Simulation summary

Sb2SeTe2 (space group R3m) | HSE06 | calculated band gap: 0.60 eV [experimental value: Sb2SeTe2 (alloy, R-3m): band gap 0.24 eV (300 K, infrared transmission)]
ordered LiZnAs₀.₂₅P₀.₇₅ (space group P4̄3m) | LAK | calculated band gap: 1.65 eV
AlCu (space group R3̄m) | AM05 | calculated band gap: 0.00 eV [experimental value: AlCu (body-centered orthorhombic): band gap 0 eV (metallic, no gap)]
ordered GaP₀.₅As₀.₅ (space group C2/m) | HSE06@PBE | calculated band gap: 1.04 eV [experimental value: GaP0.5As0.5 (alloy, F-43m): band gap 2.0 eV (300 K)]
anatase-type SnO₂ | HSE06@PBE | calculated band gap: 3.51 eV [experimental value: SnO2 (phase not stated): band gap 3.6 eV (bulk, approximate)]
ordered In₀.₄Ga₀.₆As (space group C2), (100) slab, 18.5 Å thick film | PBE+D3 | calculated band gap: 0.88 eV [experimental value: In0.4Ga0.6As (alloy, F-43m): band gap 0.9 eV (polycrystal, direct, n-type, extrapolated to 0 K, optical absorption)]
In₂GaBAlSb₅ (space group C2) | r2SCAN | calculated band gap: 0.22 eV
Cs2SnGeBr6 (space group P4/mmm) | HSE06 | calculated band gap: 0.29 eV [experimental value: Cs2SnGeBr6 (alloy, Pm-3m): band gap 1.9 eV (diffuse reflectance)]